Within DFT (r2SCAN), In_Mg in double perovskite MgLa2GeO6 (1 in 4) is found to have an a-axis lattice constant of 5.594 angstrom, a c-axis length of 13.47 angstrom, a mean distance between the dopant and its 6 nearest neighbours of 2.176 angstrom and a per-atom volume change ΔV/V0 of 3.686 %. Within DFT (LDA), a sheet of YZnPS in R-3m (2 layers) is found to have an ionization potential (IP) of 6.3 eV. Within DFT (PBEsol), the (110) surface of TiTaIn2 in P4/mmm (6.2 Å film) is found to have an electron work function of 4.2 eV. Te_S (next to 3 Mo) in WMoS4 in P-6m2 (1 in 16) was studied in rVV10, where its calculated max. energy gap near EF equals 0.789 eV and its calculated HOMO-LUMO energy gap ΔEHL equals 0.789 eV. Measurements on undoped WMoS4 (alloy, P63/mmc) find a band gap of 1.4 eV (photoluminescence at ambient conditions).